Simulation summary

| Crystal | Space group | Case | Method | Remark | Calculated energy gap [eV] | expt. |
|---|---|---|---|---|---|---|
| Pt2Pd2Hg | #71 | - | rev-vdW-DF2 | - | 0.00 | - |
| ordered In0.875Al0.125P | #160 | on the lattice of In7AlAs8 | PBE0-1/3 | - | 2.02 | - |
| SrCaAu2Ag2 | C2/m | - | PBEsol | - | 0.00 | - |
| InAlPAs | Pmm2 | - | PBEsol | - | 1.03 | - |
| SrZnAsF | #129 | - | HSE06@PBE | - | 1.48 | - |
| Rh3Al | #139 | on the lattice of Ag3Al | LDA | - | 0.00 | - |
| Ca3Sc4O9 | R-3 | - | r2SCAN | - | 4.34 | - |
| Al2NP | #31 | - | r2SCAN0 | - | 2.01 | - |
| Au7Zn | #225 | - | r2SCAN | - | 0.00 | - |
| Cu2Al3 | #164 | on the lattice of Ru2Al3 | HSE06 | - | 0.00 | - |
| zinc-blende Si0.5Ge0.5 | #216 | - | HSE06 | - | 1.17 | Si0.5Ge0.5 (alloy, amorphous): optical gap = 1.45 eV (film, hydrogenated a-Si,Ge:H, about 50 at.% Ge, glow discharge, Tauc plot) |
| 3R-silver indium oxide | - | -3% uniaxial strain along [11-20] | rSCAN | - | 0.68 | unstrained AgInO2 (3-layer polytype, R-3m): band gap = 2.05 eV (powder, diffuse reflectance) |
| CuIn3Sb2Te2 | #115 | -1% uniaxial strain along [100] | rev-vdW-DF2 | - | 0.00 | - |
| HgSe | P3221 | - | r2SCAN | doubtful: two programs disagree under PBEsol | 1.34 | HgSe (F-43m): band gap = 0.0 eV (zero-gap material) |
| Mg2Pt | #15 | - | r2SCAN+SOC | - | 0.00 | - |
| CdCu2GeTeSe3 | #8 | on the lattice of MgCu2GeTeSe3 | LDA | - | 0.00 | - |